PET-OMat-S (machine-learned potential) gives trigonal InGaAlSb3 (P3m1, trigonal) a volume of 32.2 Å³ per atom.
optB88-vdW gives orthorhombic LiMnNbO4 (Imma, orthorhombic) (remark: not the ground state) a computed band gap of 0.00 eV.
PBEsol predicts that orthorhombic PbMgCdSn2S5 (Fmm2, orthorhombic) (ordered, space group I4mm, 40% unlike pairs) has a density of states within about 0.4 eV of the Fermi level of 0.058 states/eV per atom.
RPBE gives monoclinic GeSi2O6 (C2, monoclinic) a mean electron mass of 0.55 electron masses.
PET-OMAD-S (machine-learned potential) gives orthorhombic Ge8SiC (Imm2, orthorhombic) an energy of formation of 0.24 eV per atom.
PBEsol gives tetragonal KCdSb (P4/nmm, tetragonal) ((001) in-plane biaxial strain of +1%) a volume of 31.5 Å³ per atom.
r2SCAN gives hexagonal ordered Ta0.2Nb0.8N (P-6m2, hexagonal) ((11-20) in-plane biaxial strain of -2.4%) (remark: doubtful) an energy relative to the unstrained cell of 30.84 meV/atom.
PBE gives monoclinic TiPtS4 (P2/m, monoclinic) (at a pressure of 6 GPa) (remark: doubtful: the gap is so narrow that the bands may be crossed or inverted) a computed smallest direct gap of 0.211 eV.
PBEsol gives Fe2CoPtNi8 (Amm2) an energy of formation of -0.06 eV per atom.
PBEsol gives trigonal Cu2GaScO4 (P-3m1, trigonal) (cell parameters taken from Cu2GaAlO4) a computed band gap of 1.48 eV.
PW91 gives rock-salt LiBr (Fm-3m) a volume of 20.9 Å³ per atom. Experiment gives it a volume of 20.81 Å³/atom (diffraction).
PET-MAD-S 1.6 (machine-learned potential) gives HfTi5N6 (C2/m) (+0.8% biaxial strain in the (010) plane) a volume of 10.0 Å³ per atom.
PBEsol predicts that Ba2LaTaO6 (Pmm2) (at 8 GPa) has a lowest optical phonon at the zone centre (negative if imaginary) of -34.78 cm⁻¹, a mean electronic relative permittivity of 4.589 and a long-wavelength refractive index (mean over directions) of 2.142.
PBEsol gives zinc-blende CdO ((001) in-plane biaxial strain of +0.75%) an energy relative to the unstrained cell of 0.130 meV/atom and a mean in-plane stress, positive in tension of 0.229 GPa.
RPBE gives hexagonal RhCo4Ag (P-6, hexagonal) ((10-10) in-plane biaxial strain of +3%) a density of states within about 0.2 eV of the Fermi level of 0.970 states/eV per atom, a spin polarisation near the Fermi level of -69.45 %, a largest spin moment on one atom of 1.849 μB and a mean in-plane stress, positive in tension of 7.446 GPa.
HSE06 gives cubic perovskite MgTiO3 a computed band gap of 2.98 eV. When MgTiO3 (geikielite, R-3) is measured, the band gap is 3.7 eV.
GW (G0W0 from PBE) gives orthorhombic LiC (Immm, orthorhombic) a computed smallest direct gap of 5.680 eV.
PBEsol predicts that cubic ordered NaBr0.75Cl0.25 (Pm-3m, cubic) (at a pressure of 0.5 GPa) has a static permittivity of 6.7.
LDA gives a sheet of PbBr2 (remark: doubtful) a hole mass (harmonic mean over directions) of 1.411 m_e.
r2SCAN gives an ultrathin sheet of HfMoS4 (in-plane strain: +1.5%, biaxial) an electron affinity of 6.34 eV.
vdW-DF predicts that rhombohedral ordered NiS0.5Se0.5 (R-3m, rhombohedral) has an elastic constant C13 of 85.83 GPa, an elastic constant C33 of 151.7 GPa, an elastic constant C44 of 60.10 GPa, a Poisson's ratio (Hill average) of 0.336, a longitudinal speed of sound in a polycrystal of 5.092 km/s and a transverse speed of sound in a polycrystal of 2.533 km/s.
PBEsol gives rhombohedral GeSb2SeTe3 (R3m, rhombohedral) (+2.4% strain along [0001], no Poisson relaxation) a mean distance to the nearest neighbour of 2.925 Å, a shortest distance from Sb to its first shell of neighbours of 2.834 Å and a longest distance from Sb to its first shell of neighbours of 3.144 Å.
PBEsol gives Ta2O5 (I4/mmm) (remark: doubtful: it includes the strain energy of another functional's geometry) an energy of formation of -2.74 eV per atom. As measured, Ta2O5 (phase not stated) has a formation enthalpy of -489 kcal/mol (298 K).
PET-OMAD-S (machine-learned potential) gives rhombohedral HfZrCN (R3m, rhombohedral) ((0001) in-plane biaxial strain of -2.25%) an energy relative to the unstrained cell of 17.90 meV/atom and a mean in-plane stress, positive in tension of -10.89 GPa.
r2SCAN predicts that trigonal ordered CuIn0.5Ga0.5O2 (P-3m1, trigonal) has an elastic constant C33 of 428.2 GPa, an elastic constant C44 of 24.56 GPa, a Poisson's ratio (Hill average) of 0.359, a longitudinal speed of sound in a polycrystal of 5.850 km/s, a transverse speed of sound in a polycrystal of 2.743 km/s and an elastic Debye temperature of 397.8 K.
WC gives trigonal ordered CdSe0.5Te0.5 (P3m1, trigonal) a computed band gap of 0.15 eV.
WC gives tetragonal CrRe2O9 (P4/mmm, tetragonal) (cell parameters taken from WRe2O9) (remark: doubtful) a computed band gap of 0.00 eV.
LAK predicts that Pd3AuBiSn (P3m1) has an energy of formation of -0.17 eV per atom.
MS2 gives tetragonal KNbCl6 (I-4m2, tetragonal) (remark: doubtful: it includes the strain energy of another functional's geometry) an energy of formation of -1.59 eV per atom.
PBEsol gives orthorhombic TiNiSi an energy of formation of -0.91 eV per atom.
PET-OMat-S (machine-learned potential) predicts that orthorhombic MgMn2Se3 (Cmcm, orthorhombic) ((001) in-plane biaxial strain of -1.5%) has an energy relative to the unstrained cell of 3.288 meV/atom and a mean in-plane stress, positive in tension of -1.727 GPa.
PBE predicts that tetragonal SMoO6 (P4/mmm, tetragonal) (at a pressure of 5 GPa) has a density of states within about 0.2 eV of the Fermi level of 0.413 states/eV per atom.